DFT (PBEsol) gives Na2CO3 (C2/m) (remark: without LO-TO splitting) a highest zone-center phonon frequency of 1439 cm⁻¹. In experiments on Na2CO3 (C2/m), the highest zone-centre phonon is 1425 cm⁻¹ (film, 80 K, infrared absorption).